DFT results

Calculations on C10H14N2O6 (C2) with HSE06 yield a calculated smallest valence-to-conduction band separation at the same k-point of 4.46 eV and a calculated band gap including spin-orbit coupling of 4.44 eV.
Calculations on CsBaAcBr6 (P-31c) with r2SCAN+rVV10 yield a calculated smallest valence-to-conduction band separation at the same k-point of 5.14 eV and a calculated band gap including spin-orbit coupling of 5.05 eV.
Calculations on NbTiO₄ (C2/m) with HSE06 yield a calculated smallest valence-to-conduction band separation at the same k-point of 1.56 eV.
Calculations on RbHBrCl (Cm) with HSE06 yield a calculated smallest valence-to-conduction band separation at the same k-point of 5.89 eV, a calculated band gap including spin-orbit coupling of 5.75 eV and a calculated E_g^dir (with SOC) of 5.77 eV.
Calculations on TiRh₃Na₃S₈ (R-3m) with HSE06 yield a calculated smallest valence-to-conduction band separation at the same k-point of 1.78 eV and a calculated band gap including spin-orbit coupling of 1.78 eV.
With HSE06, we obtain for PuTh₃Sr₃N₈ (R-3m) a calculated smallest valence-to-conduction band separation at the same k-point of 2.08 eV.
Calculations on C₁₈H₁₇NO₂S (P2₁) with r2SCAN+rVV10 yield a calculated smallest valence-to-conduction band separation at the same k-point of 2.71 eV.
With r2SCAN+rVV10, we obtain for In₂RbCsCl₈ (I-4) a calculated smallest valence-to-conduction band separation at the same k-point of 4.31 eV.
With HSE06, we obtain for FeMnCuS₄ (P4₁22) a calculated smallest valence-to-conduction band separation at the same k-point of 0.78 eV.
With HSE06, we obtain for BiAg₂F₆ (C2/m) a calculated smallest valence-to-conduction band separation at the same k-point of 0.81 eV and a calculated band gap including spin-orbit coupling of 0.80 eV.
With HSE06, we obtain for Na2SrPuBr8 (P2/m) a calculated smallest valence-to-conduction band separation at the same k-point of 1.37 eV.
With HSE06, we obtain for KNH₄O (C2/m) a calculated smallest valence-to-conduction band separation at the same k-point of 5.73 eV and a calculated band gap including spin-orbit coupling of 5.66 eV.
Calculations on MgTeO₃ (Pnma) with HSE06 yield a calculated smallest valence-to-conduction band separation at the same k-point of 4.77 eV, a calculated band gap including spin-orbit coupling of 4.61 eV and a calculated E_g^dir (with SOC) of 4.72 eV.
Calculations on C12H12Cl2CuN4O10 (P-1) with HSE06 yield a calculated smallest valence-to-conduction band separation at the same k-point of 4.21 eV.
Calculations on LuMnO3 (P63cm) with r2SCAN+U yield a calculated smallest valence-to-conduction band separation at the same k-point of 1.31 eV. Experiment gives LuMnO3 (P63cm) a smallest direct gap of 1.5 eV (film, direct Tauc plot).
With HSE06, we obtain for PuNaK₂F₈ (I4/mmm) a calculated smallest valence-to-conduction band separation at the same k-point of 3.70 eV.